HSEsol run on Li4Cd2SnGeO8 (Pm, No. 6) finished: calculated least direct gap = 3.72 eV, density = 4.99 g/cm³, energy above competing phases = 47 meV/atom
HSE06 run on LiAlO2 (P41212) finished: calculated least direct gap = 6.55 eV, density = 2.63 g/cm³; vs experiment: density 2.55 g/cm³ (γ)
r2SCANh run on IrSiPo (P21/c) finished: calculated least direct gap = 1.22 eV, calculated band gap with spin-orbit coupling = 0.83 eV, density = 11.59 g/cm³, energy above competing phases = 111 meV/atom
r2SCAN run on Y4N2Te3 (Pnnm, No. 58) finished: calculated least direct gap = 0.55 eV
HSE06 run on zinc platinum oxide (Zn2PtO4) (P4122, No. 91) finished: calculated least direct gap = 3.57 eV, calculated band gap with spin-orbit coupling = 3.51 eV, density = 8.31 g/cm³, energy above competing phases = -34 meV/atom
HSE06 run on layered LiCrO2 (R-3m) finished: calculated least direct gap = 5.04 eV, density = 4.35 g/cm³, energy above competing phases = -145 meV/atom
r2SCAN+rVV10 run on mercury selenide (HgSe) (C2/c, No. 15) finished: calculated least direct gap = 0.69 eV; vs experiment: HgSe (F-43m): band gap 0.0 eV (zero-gap material)
HSE06 run on tetragonal CaTiO3 finished: calculated least direct gap = 3.89 eV; vs experiment: CaTiO3 (orthorhombic perovskite, Pnma): smallest direct gap 3.5 eV (Gamma-Gamma, approximate)
HSE06 run on Ag2HfTeO6 (P-31c, No. 163) finished: calculated least direct gap = 2.79 eV
HSE06 run on double perovskite Sr2CaWO6 (P21/c, No. 14) finished: calculated least direct gap = 4.70 eV; vs experiment: band gap 3.51 eV (double perovskite, powder, optical gap quoted from earlier work)
HSE06 run on Na2Ge(OH)6 (R-3, No. 148) finished: calculated least direct gap = 6.27 eV
HSE06 run on Zn2TeSe (R3m) finished: calculated least direct gap = 1.55 eV, calculated band gap with spin-orbit coupling = 1.26 eV; vs experiment: ZnSe0.5Te0.5 (alloy, F-43m): band gap 2.12 eV
HSE06 run on strontium beryllium fluoride (SrBeF4) (I41/a, No. 88) finished: calculated least direct gap = 10.09 eV
r2SCAN run on WMoO6 (P21/c) finished: calculated least direct gap = 1.98 eV
HSE06 run on double perovskite Sr2TmSbO6 (remark: 4f levels left out) finished: calculated least direct gap = 5.76 eV, calculated band gap with spin-orbit coupling = 5.69 eV
r2SCANh run on niobium tungsten oxide (NbWO4) (Pbcn, No. 60) finished: calculated least direct gap = 0.91 eV, density = 8.44 g/cm³, energy above competing phases = 100 meV/atom